Computed values

## ordered W₀.₅Mo₀.₅S₂ (P6̄m2), at 4 GPa
GFN1-xTB (tight binding) results
calculated direct band gap: 1.401 eV
experiment: W0.5Mo0.5S2 (alloy, 2H, P63/mmc) at ambient pressure: smallest direct gap = 1.94 eV (80 K, reflectance spectroscopy)

## tetragonal Mo5Si3 (I4/mcm)
DFT-r2SCAN results
formation enthalpy: -0.40 eV atom⁻¹
experiment: formation enthalpy = -285 kJ/mol (298 K)

## NaBS2 (P21/c), +2.25% biaxial strain in the (001) plane, other dimensions held
DFT-PBEsol results
calculated band gap: 2.11 eV

## ordered KAgSe₀.₅Te₀.₅ (P4mm)
PET-OMat-S (machine-learned potential) results
volume per atom: 29.1 Å^3/atom

## VCo₂PtSi₂ (P2₁/m)
SCAN results
volume per atom: 11.8 Å^3/atom

## ordered GaTe₀.₂₅Se₀.₅S₀.₂₅, nanosheet
PBE+D4 results
electron effective mass: 0.20 m_0

## TiVC₂ (R3̄m)
DFT-r2SCAN results
density of electronic states g(E) within roughly 0.2 eV on either side of the Fermi level: 0.407 states/eV per atom
avg. Fermi velocity vF: 4.221 10⁵ m/s

## ordered Hf₀.₅Zr₀.₅O₂ (I4₁/a), +1% uniaxial strain along [001]
DFT-PBE results
calculated band gap: 4.38 eV

## YSc₄AlN₆ (P4mm), +2% biaxial strain in the (001) plane
vdW-DF-C09 results
remark: doubtful: the average over energy may be far from the value at the Fermi level itself, and can even change the other way
density of electronic states g(E) within roughly 0.4 eV on either side of the Fermi level: 0.032 states/eV per atom

## SnGeSTe (R3m)
HSE06@PBE results
calculated band gap: 0.17 eV

## CuSe (P4₂/mmc)
PBE+D4 results
formation enthalpy: 0.00 eV atom⁻¹
experiment: CuSe (α, P63/mmc): formation enthalpy = -39.5 kJ/mol (298.15 K, direct synthesis calorimetry)

## MnP-type WP (Pnma), +2.25% biaxial strain in the (001) plane
PET-OMAD-S (machine-learned potential) results
volume per atom: 14.7 Å^3/atom
experiment: unstrained WP (Pnma): volume = 14.39 Å³/atom (diffraction)